* CaF2 (space group Fm-3m), +1.5% uniaxial strain along [001]: PET-MAD-S 1.6 (machine-learned potential) mean κ_lat (T = 300 K) 8.152 W/(m·K), phonon thermal conductivity perpendicular to the c-axis at 300 K 7.928 W/(m·K), c-axis phonon thermal conductivity κ_ph at T = 300 K 8.601 W/(m·K), isotropic average of the lattice thermal conductivity tensor at 300 K in the absence of isotopic disorder 8.187 W/(m·K); vs observed: unstrained CaF2 (Fm-3m): thermal conductivity = 9.7 W/(m K) (295 K, two-strip method); unstrained CaF2 (cubic, Fm-3m): thermal conductivity = 9.71 W/(m K) (single crystal, 309 K); unstrained CaF2 (fluorite, Fm-3m): thermal conductivity = 9.71 W/(m K)
* BaMg₂Sb₂ (space group P3̄m1, #164), +0.8% biaxial strain in the (0001) plane: PET-OMAD-S+D3(BJ) (machine-learned potential) mean κ_lat (T = 300 K) 6.363 W/(m·K), phonon thermal conductivity perpendicular to the c-axis at 300 K 6.295 W/(m·K), c-axis phonon thermal conductivity κ_ph at T = 300 K 6.499 W/(m·K), isotropic average of the lattice thermal conductivity tensor at 300 K in the absence of isotopic disorder 6.470 W/(m·K)
* stishovite (SiO2) (space group P42/mnm), -1.2% uniaxial strain along [110]: PET-OMAD-S (machine-learned potential) mean κ_lat (T = 300 K) 88.59 W/(m·K), phonon thermal conductivity perpendicular to the c-axis at 300 K 73.46 W/(m·K), c-axis phonon thermal conductivity κ_ph at T = 300 K 118.8 W/(m·K), isotropic average of the lattice thermal conductivity tensor at 300 K in the absence of isotopic disorder 90.65 W/(m·K); vs observed: unstrained SiO2 (P42/mnm): thermal conductivity = 80 W/(m K) (single crystal, 295 K, time-domain thermoreflectance)
* B₄SbP₃ (space group P4̄3m, #215): DFT (PBEsol) mean κ_lat (T = 300 K) 156.3 W/(m·K), isotropic average of the lattice thermal conductivity tensor at 300 K in the absence of isotopic disorder 186.4 W/(m·K)
* rock salt NaCl: DFT (PBEsol) mean κ_lat (T = 300 K) 5.218 W/(m·K), isotropic average of the lattice thermal conductivity tensor at 300 K in the absence of isotopic disorder 5.313 W/(m·K); vs observed: thermal conductivity = 6.4 W/(m K) (300 K)
* Ga2AlP3 (space group Imm2): PET-MAD-S 1.6+D3(BJ) (machine-learned potential) mean κ_lat (T = 300 K) 48.77 W/(m·K), isotropic average of the lattice thermal conductivity tensor at 300 K in the absence of isotopic disorder 49.92 W/(m·K)
* zinc-blende AlP (space group F-43m): PET-OMAD-S (machine-learned potential) mean κ_lat (T = 300 K) 87.05 W/(m·K), isotropic average of the lattice thermal conductivity tensor at 300 K in the absence of isotopic disorder 87.05 W/(m·K); vs observed: thermal conductivity = 0.9 W/(cm K) (300 K)
* CaMg2SbAs (space group P3m1), 1 + 1 superlattice: PET-OMAD-S (machine-learned potential) mean κ_lat (T = 300 K) 3.477 W/(m·K), phonon thermal conductivity perpendicular to the c-axis at 300 K 3.543 W/(m·K), c-axis phonon thermal conductivity κ_ph at T = 300 K 3.346 W/(m·K), isotropic average of the lattice thermal conductivity tensor at 300 K in the absence of isotopic disorder 3.503 W/(m·K)
* LiBGeO₄ (space group I4̄, #82), at 6 GPa: PET-OMAD-S (machine-learned potential) mean κ_lat (T = 300 K) 20.94 W/(m·K), phonon thermal conductivity perpendicular to the c-axis at 300 K 20.82 W/(m·K), c-axis phonon thermal conductivity κ_ph at T = 300 K 21.19 W/(m·K), isotropic average of the lattice thermal conductivity tensor at 300 K in the absence of isotopic disorder 21.75 W/(m·K)
* B1 CaSe: DFT (PBEsol) mean κ_lat (T = 300 K) 15.18 W/(m·K), isotropic average of the lattice thermal conductivity tensor at 300 K in the absence of isotopic disorder 16.50 W/(m·K)
* cubic ZnS: DFT (PBEsol) mean κ_lat (T = 300 K) 40.26 W/(m·K), isotropic average of the lattice thermal conductivity tensor at 300 K in the absence of isotopic disorder 46.56 W/(m·K); vs observed: thermal conductivity = 18.6 W/(m K) (polycrystal, 99.99% dense, 300 K, steady-state longitudinal heat flow)
* marcasite-type FeSe₂, +2% uniaxial strain along [001]: PET-OMat-S (machine-learned potential) mean κ_lat (T = 300 K) 24.41 W/(m·K), isotropic average of the lattice thermal conductivity tensor at 300 K in the absence of isotopic disorder 29.12 W/(m·K); vs observed: unstrained FeSe2 (Pnnm): thermal conductivity = 7.96 W/(m K) (polycrystal, 99.7% dense, 300 K, less the electrons' part, laser flash)
* Al₃PSb₂ (space group I4̄m2, #119): PET-OMat-S (machine-learned potential) mean κ_lat (T = 300 K) 22.69 W/(m·K), phonon thermal conductivity perpendicular to the c-axis at 300 K 25.43 W/(m·K), isotropic average of the lattice thermal conductivity tensor at 300 K in the absence of isotopic disorder 23.06 W/(m·K)
* antifluorite K₂Se, at 2 GPa: PET-OMAD-S+D3(BJ) (machine-learned potential) mean κ_lat (T = 300 K) 4.926 W/(m·K), isotropic average of the lattice thermal conductivity tensor at 300 K in the absence of isotopic disorder 4.990 W/(m·K)
* InAl2As3 (space group I-4m2): PET-OMAD-S+D3(BJ) (machine-learned potential) mean κ_lat (T = 300 K) 15.23 W/(m·K), phonon thermal conductivity perpendicular to the c-axis at 300 K 17.57 W/(m·K), isotropic average of the lattice thermal conductivity tensor at 300 K in the absence of isotopic disorder 15.24 W/(m·K)
* ScAlN2 (space group R-3m), -0.8% biaxial strain in the (0001) plane: PET-OMAD-S+D3(BJ) (machine-learned potential) mean κ_lat (T = 300 K) 31.69 W/(m·K), phonon thermal conductivity perpendicular to the c-axis at 300 K 32.74 W/(m·K), c-axis phonon thermal conductivity κ_ph at T = 300 K 29.59 W/(m·K), isotropic average of the lattice thermal conductivity tensor at 300 K in the absence of isotopic disorder 31.70 W/(m·K)
* half-Heusler ZrCoSb (space group F-43m): PET-OMat-S (machine-learned potential) mean κ_lat (T = 300 K) 20.82 W/(m·K), isotropic average of the lattice thermal conductivity tensor at 300 K in the absence of isotopic disorder 22.02 W/(m·K); vs observed: thermal conductivity = 15.13 W/(m K) (polycrystal, 300 K, less the electrons' part, laser flash)
* Cu₃VSe₄ (space group P4̄3m, #215): PET-OMAD-S (machine-learned potential) (remark: doubtful) mean κ_lat (T = 300 K) 7.172 W/(m·K), isotropic average of the lattice thermal conductivity tensor at 300 K in the absence of isotopic disorder 7.330 W/(m·K); vs observed: thermal conductivity = 3.7 W/(m K) (polycrystal, 323 K)
* beta-CdIn₂Se₄ (space group I4̄, #82): PET-OMat-S (machine-learned potential) mean κ_lat (T = 300 K) 3.797 W/(m·K), phonon thermal conductivity perpendicular to the c-axis at 300 K 3.476 W/(m·K), c-axis phonon thermal conductivity κ_ph at T = 300 K 4.438 W/(m·K), isotropic average of the lattice thermal conductivity tensor at 300 K in the absence of isotopic disorder 3.850 W/(m·K)
* antifluorite Li₂Se, -2% biaxial strain in the (111) plane: PET-OMat-S (machine-learned potential) mean κ_lat (T = 300 K) 10.51 W/(m·K), phonon thermal conductivity perpendicular to the c-axis at 300 K 10.78 W/(m·K), c-axis phonon thermal conductivity κ_ph at T = 300 K 9.971 W/(m·K), isotropic average of the lattice thermal conductivity tensor at 300 K in the absence of isotopic disorder 11.37 W/(m·K)
* Rb₂PtC₂ (space group P3̄m1, #164): PET-OMat-S (machine-learned potential) mean κ_lat (T = 300 K) 5.567 W/(m·K), phonon thermal conductivity perpendicular to the c-axis at 300 K 1.214 W/(m·K), c-axis phonon thermal conductivity κ_ph at T = 300 K 14.27 W/(m·K), isotropic average of the lattice thermal conductivity tensor at 300 K in the absence of isotopic disorder 5.617 W/(m·K)
* NaCl-type SrS: PET-MAD-S 1.6+D3(BJ) (machine-learned potential) mean κ_lat (T = 300 K) 14.70 W/(m·K), isotropic average of the lattice thermal conductivity tensor at 300 K in the absence of isotopic disorder 14.82 W/(m·K)
* KLiTe (space group P4/nmm, #129): PET-OMat-S (machine-learned potential) mean κ_lat (T = 300 K) 1.890 W/(m·K), phonon thermal conductivity perpendicular to the c-axis at 300 K 2.212 W/(m·K), c-axis phonon thermal conductivity κ_ph at T = 300 K 1.244 W/(m·K), isotropic average of the lattice thermal conductivity tensor at 300 K in the absence of isotopic disorder 1.944 W/(m·K)
* ordered Al₀.₂₅Ga₀.₇₅P (space group P4̄3m, #215): DFT (PBEsol) mean κ_lat (T = 300 K) 54.83 W/(m·K), isotropic average of the lattice thermal conductivity tensor at 300 K in the absence of isotopic disorder 56.85 W/(m·K)